| Compound | Symmetry | System | Theory | Remark | Result | measured |
|---|---|---|---|---|---|---|
| magnesium cadmium tin sulfide (MgCd2SnS4) | P3m1, No. 156 | - | r2SCAN meta-GGA | - | formation enthalpy -0.82 eV atom⁻¹ | - |
| ordered Zr0.5Ti0.5CoSi2 | Pm, No. 6 | +3% (100) biaxial strain | CHGNet 0.3.0 (machine-learned potential) | - | E_strained − E_unstrained 8.483 meV/atom; mean in-plane stress (negative in compression) 3.596 GPa | - |
| cubic perovskite SrNbO3 | Pm-3m | at 5 GPa | r2SCAN meta-GGA | - | average volume per atom 12.8 A^3/atom | SrNbO3 (Pnma) at ambient pressure: volume 13.07 Å³/atom (diffraction) |
| calcite-type MnCO3 | - | uniaxially strained by +0.5% along [11-20] | DFT (PBEsol) | - | average volume per atom 10.0 A^3/atom | unstrained MnCO3 (R-3c): volume 10.32 Å³/atom (diffraction) |
| cesium titanium tin chloride (Cs4TiSnCl12) | P4/mmm, No. 123 | - | HSEsol | - | computed energy gap 3.68 eV | - |
| GaGeSbSe4 | I-4m2 | at 3 GPa | DFT-LDA | - | average volume per atom 21.8 A^3/atom | - |
| HgZnSe2 | R3m | +1% biaxial strain in the (0001) plane | Stillinger-Weber (force field) | - | lowest zone-center optical phonon frequency (negative if imaginary) 55.43 cm⁻¹ | - |
| W3Se5S | - | 2D sheet, under an in-plane biaxial strain of +0.5% | DFT (PBEsol) | doubtful | conduction band minimum below the vacuum level 3.47 eV | - |